Simulation summary

BaPd2Zn9 in I4_1/amd | r²SCAN | shear modulus G 26.0 GPa | elastic modulus 70.5 GPa | lateral contraction ratio ν 0.36 | density 7.73 g/cm³ | K 82.3 GPa | universal anisotropy index A^U 0.60
LaY3S4 in Cmmm | r²SCAN | shear modulus G 44.8 GPa | elastic modulus 116 GPa | lateral contraction ratio ν 0.30 | density 4.99 g/cm³ | K 95.3 GPa | universal anisotropy index A^U 2.8
CsAuF6 in R-3 | r²SCAN | shear modulus G 6.1 GPa | elastic modulus 16.2 GPa | lateral contraction ratio ν 0.32 | density 5.18 g/cm³ | K 15.1 GPa | universal anisotropy index A^U 4.0
C20H24Cd2Cl4N2O4 in P-1 | r2SCAN+rVV10 | shear modulus G 5.6 GPa | elastic modulus 14.5 GPa | lateral contraction ratio ν 0.30 | density 1.99 g/cm³ | K 10.9 GPa | universal anisotropy index A^U 4.3
BaGaSi in P63/mmc | r²SCAN | shear modulus G 43.5 GPa | elastic modulus 103 GPa | lateral contraction ratio ν 0.18 | density 4.87 g/cm³ | K 53.5 GPa | universal anisotropy index A^U 0.09
alpha-Zn2P2O7 | r²SCAN | shear modulus G 51.5 GPa | elastic modulus 134 GPa | lateral contraction ratio ν 0.30 | density 4.16 g/cm³ | K 102 GPa | universal anisotropy index A^U 0.66 [measured: Zn2P2O7 (α, C2/c): density = 4.13 g/cm³ (single crystal, X-ray density, X-ray diffraction)]
EuCoGe3 in I4mm | r²SCAN | shear modulus G 51.6 GPa | elastic modulus 131 GPa | lateral contraction ratio ν 0.27 | density 7.88 g/cm³ | K 94.9 GPa | universal anisotropy index A^U 0.04 [measured: bulk modulus = 75.6 GPa (BaNiSn3-type tetragonal, 300 K, synchrotron powder XRD)]
monoclinic celsian BaAl2Si2O8 | r²SCAN | shear modulus G 38.3 GPa | elastic modulus 101 GPa | lateral contraction ratio ν 0.31 | density 3.37 g/cm³ | K 90.1 GPa | universal anisotropy index A^U 0.78 [measured: Young's modulus = 100 GPa (celsian, ceramic), Poisson's ratio = 0.32 (celsian, 298 K), density = 3.37 g/cm³ (celsian, from specific gravity)]
Gd5Ru2O12 in C2/m | r²SCAN | shear modulus G 69.3 GPa | elastic modulus 182 GPa | lateral contraction ratio ν 0.31 | density 7.59 g/cm³ | K 161 GPa | universal anisotropy index A^U 0.17
Sc2CoGa in Fm-3m | r²SCAN | shear modulus G 58.0 GPa | elastic modulus 144 GPa | lateral contraction ratio ν 0.24 | density 5.21 g/cm³ | K 92.6 GPa | universal anisotropy index A^U 0.62
YGa2Ge2 in P-3m1 | r²SCAN | shear modulus G 33.2 GPa | elastic modulus 86.5 GPa | lateral contraction ratio ν 0.30 | density 5.90 g/cm³ | K 72.7 GPa | universal anisotropy index A^U 1.4
triplite-type Co2(PO4)F in C2/c | r2SCAN+U | shear modulus G 51.8 GPa | elastic modulus 138 GPa | lateral contraction ratio ν 0.33 | density 4.32 g/cm³ | K 132 GPa | universal anisotropy index A^U 0.16
CaTiIr2Al in I-4m2 | r²SCAN | shear modulus G 40.2 GPa | elastic modulus 110 GPa | lateral contraction ratio ν 0.36 | density 8.91 g/cm³ | K 133 GPa | universal anisotropy index A^U 0.43
BaGeS2 in Pmc2_1 | r2SCAN+rVV10 | shear modulus G 25.6 GPa | elastic modulus 64.4 GPa | lateral contraction ratio ν 0.26 | density 4.38 g/cm³ | K 44.6 GPa | universal anisotropy index A^U 0.47
C2H4N8O2Rb2 in P2_1/c | r2SCAN+rVV10 | shear modulus G 9.5 GPa | elastic modulus 25.4 GPa | lateral contraction ratio ν 0.34 | density 2.56 g/cm³ | K 24.0 GPa | universal anisotropy index A^U 2.8
CrIr3 in Pmmn | r²SCAN | shear modulus G 167 GPa | elastic modulus 421 GPa | lateral contraction ratio ν 0.26 | density 19 g/cm³ | K 297 GPa | universal anisotropy index A^U 0.17
CoPdSb2 in P-3m1 | r²SCAN | shear modulus G 51.8 GPa | elastic modulus 135 GPa | lateral contraction ratio ν 0.31 | density 9.16 g/cm³ | K 117 GPa | universal anisotropy index A^U 0.25
ScGaAl2 in P4/mmm | r²SCAN | shear modulus G 73.2 GPa | elastic modulus 173 GPa | lateral contraction ratio ν 0.19 | density 4.16 g/cm³ | K 91.8 GPa | universal anisotropy index A^U 0.01
CaRh2O4 in Fd-3m | r²SCAN | shear modulus G 29.9 GPa | elastic modulus 84.9 GPa | lateral contraction ratio ν 0.42 | density 5.90 g/cm³ | K 175 GPa | universal anisotropy index A^U 6.2
CaAg2CoF6 in P2_1/c | r2SCAN+U | shear modulus G 22.6 GPa | elastic modulus 62.1 GPa | lateral contraction ratio ν 0.37 | density 5.17 g/cm³ | K 82.6 GPa | universal anisotropy index A^U 0.40
LiCaP3O9 in P-1 | r²SCAN | shear modulus G 33.2 GPa | elastic modulus 83.0 GPa | lateral contraction ratio ν 0.25 | density 2.84 g/cm³ | K 49.9 GPa | universal anisotropy index A^U 1.4
Ba2SnTe2S2 in P2_1/m | r2SCAN+rVV10 | shear modulus G 16.0 GPa | elastic modulus 40.9 GPa | lateral contraction ratio ν 0.28 | density 5.09 g/cm³ | K 30.5 GPa | universal anisotropy index A^U 0.83
post-perovskite NaIrO3 | r²SCAN | shear modulus G 57.1 GPa | elastic modulus 146 GPa | lateral contraction ratio ν 0.28 | density 7.84 g/cm³ | K 99.0 GPa | universal anisotropy index A^U 2.4
Sc4TiCo5 in P4/mmm | r²SCAN | shear modulus G 70.8 GPa | elastic modulus 175 GPa | lateral contraction ratio ν 0.24 | density 5.78 g/cm³ | K 111 GPa | universal anisotropy index A^U 0.03